Simulation summary

formula, symmetry, case, method, remark, result, measured
SbS2H, R3m, -, rMS-RPBEl, -, density of electronic states g(E) within roughly 0.2 eV on either side of the Fermi level 0.625 states/eV per atom; mean Fermi speed 4.480 10⁵ m/s, -
HfRh, P4/mmm, -, TM, -, calculated band gap E_g 0.00 eV, "HfRh (phase not stated): band gap = 0 eV (a metal, no gap)"
ordered LaTa₀.₅Nb₀.₅O₄, "C2, no. 5", "(100) biaxial strain, ε = +0.8%", PBE0, -, calculated direct band gap 6.407 eV, -
LiAu4Sn, F-43m, -, PBEsol, -, V/N 19.2 Å³/atom, -
Rb3K2CuAsP, R-3m, R-3m order with 0% unlike pairs, PET-MAD-S 1.6 (machine-learned potential), -, ΔE vs. R3m order 0.944 meV/atom, -
LuS₂, "P2₁/c, no. 14", -, PET-OMat-S (machine-learned potential), -, heat of formation -1.66 eV atom⁻¹, -
ErTlS2, R-3m, -, HSE06, doubtful, calculated band gap E_g 1.92 eV, -
ScZrP₂, "R-3m, no. 166", -, N12, -, heat of formation -1.48 eV atom⁻¹, -
Ag₄PbBi, "F-43m, no. 216", -, SevenNet-l3i5 (machine-learned potential), -, Hill-averaged shear modulus G_H 11.32 GPa; VRH Young's modulus 32.10 GPa; stiffness matrix element C11 76.65 GPa; stiffness matrix element C12 59.26 GPa; stiffness matrix element C44 13.51 GPa; Poisson's ratio (Voigt–Reuss–Hill average) 0.418, -
Pd₆NiBi, "P4/mmm, no. 123", "ε_[001] = +2%, uniaxial", r2SCAN, -, density of electronic states g(E) within roughly 0.2 eV on either side of the Fermi level 1.014 states/eV per atom; spin polarization around the Fermi energy -52.71 %; largest local spin magnetic moment μ_spin 1.183 Bohr magnetons, -
ScMnC₂, "P4/nmm, no. 129", -, r2SCAN, doubtful, heat of formation -0.36 eV atom⁻¹, -
36H-silicon carbide, -, "(0001) biaxial strain, ε = -1.5%", r2SCAN+D3(BJ), -, V/N 10.0 Å³/atom, unstrained SiC (P3m1): volume = 10.33 Å³/atom (diffraction)